According to r2SCAN meta-GGA, a neutral Si vacancy (next to 4 Ge, 5 Mo and 1 Si) in WMo3Ge4Si4 (P4mm) (24-atom cell) has an average outward movement of the atoms coordinating the defect site of -0.013 Å and a maximum host-atom displacement of 0.150 Å.
According to DFT (PBE), the (11-20) surface of CdZnTe2 (P3m1) (6.7 Å film) has a CBM depth below vacuum of 3.60 eV.
According to DFT (PBE), the (110) surface of Na2BrF (P4/mmm) (8.4 Å film) has a computed bandgap of 4.39 eV.
According to DFT (PBEsol), LuYLa₂O₆(112̄0) (P3m1) (film thickness 5.6 Å) has a mean NN distance of 2.179 Å, a film thickness t from the outermost nuclear positions of 4.517 Å and a shortest nearest-neighbor distance of 1.993 Å.
At the GFN1-xTB (tight binding) level, diamond cubic Si (Fd-3m) shows a V/N of 22.0 Å3/atom. When it is measured, the volume is 20.02 Å³/atom (diffraction).
At the GFN1-xTB (tight binding) level, antimony incorporated on the sulfur sublattice (SbS) in ZrSSe (P6₃mc) (1-in-8 replacement) (remark: doubtful: it relaxed to a cell whose proportions differ from the given one's by over 8%) shows a DOS within ~0.4 eV of EF of 0.608 states/eV per atom.
According to HSE06 hybrid DFT, a (112̄0)-oriented film of GaSb (thickness ~8 Å, As replacing the outermost Sb atoms) has a computed minimum direct band gap of 2.012 eV.
At the DFT (PBEsol) level, CrB-type ScSi shows a computed bandgap of 0.00 eV. In experiments on ScSi (Cmcm), the band gap is 0 eV (metallic, no gap).